Computed values

Formula  Space group  System  experiment  Functional  Atomic volume [Å^3/atom]
SrCaPb  Pnma  -  volume 35.84 Å³/atom (diffraction)  DFT (PBEsol)  34.7
MnGaB  C2/m  -  -  hybrid DFT (HSE06)  10.2
Ni6SnSb  R-3m  2 + 2 superlattice  -  DFT (PBEsol)  12.4
Cu<sub>3</sub>Ni<sub>3</sub>C<sub>2</sub>  R32  superlattice period 1 + 1  -  DFT (r2SCAN)  10.2
Pd<sub>2</sub>B  I4/mcm  -  Pd2B (Pnnm): volume 12.47 Å³/atom (diffraction)  DFT (PBEsol)  11.5
Au3GaTe2Se2  Fmm2  1 + 1 superlattice  -  r²SCAN+D4  27.0
HfAuIn  F-43m  -  -  SCAN  21.6
In<sub>2</sub>H<sub>2</sub>SeS  P-1  superlattice period 2 + 2  -  r²SCAN+D3(BJ)  23.3
CrRuFeGa  F-43m  -  -  N12  12.1
CdSbP  R3m  -  -  PET-OMat-S (machine-learned potential)  24.6
Ti<sub>2</sub>AlInN  P2/c  superlattice period 2 + 2  -  PET-OMat-S (machine-learned potential)  15.6
Zr<sub>4</sub>RhCu  Cmmm  -  -  DFT (PBEsol)  18.7